Simulation summary

| Compound | Space group | Case | Theory | Result | experiment |
|---|---|---|---|---|---|
| FeNi | Pmma, orthorhombic | - | r2SCAN | formation energy per atom -0.06 eV/atom | - |
| CuTa2Se5 | Cmcm, orthorhombic | nonmagnetic calculation | r²SCAN+rVV10 | formation energy per atom -0.74 eV/atom | - |
| Lu2MoFe3 | R-3m, rhombohedral | - | r2SCAN | formation energy per atom 0.00 eV/atom | - |
| CoBeB | Cc, monoclinic | - | r2SCAN | bulk modulus K 246 GPa | - |
| diboron trioxide | R-3c, rhombohedral | - | r2SCAN | cell volume per atom 10.2 Å^3/atom | B2O3 (P3121): volume 9.05 Å³/atom (diffraction) |
| K2CaTe2 | Ibam, orthorhombic | - | r²SCAN+rVV10 | cell volume per atom 42.0 Å^3/atom | - |
| Mo3Ge2 | C2/m, monoclinic | - | r2SCAN | net magnetization 0.00 μ_B/atom | - |
| FeNi3Ge3As | Pm, monoclinic | - | r2SCAN | cell volume per atom 13.4 Å^3/atom | - |
| Tl5Te2Cl | I4/mcm, tetragonal | - | r²SCAN+rVV10 | shear modulus μ 12 GPa; E-modulus 31 GPa | - |
| Ge2ReO6 | P-31m | - | HSE06 | calculated minimum direct energy gap 2.55 eV | - |
| CsCe(BN2)(CN2) | P-1, triclinic | - | r2SCAN | shear modulus μ 13 GPa; E-modulus 37 GPa | - |
| ScAlP2 | Pmm2, orthorhombic | - | r²SCAN+rVV10 | calculated bandgap 0.00 eV | - |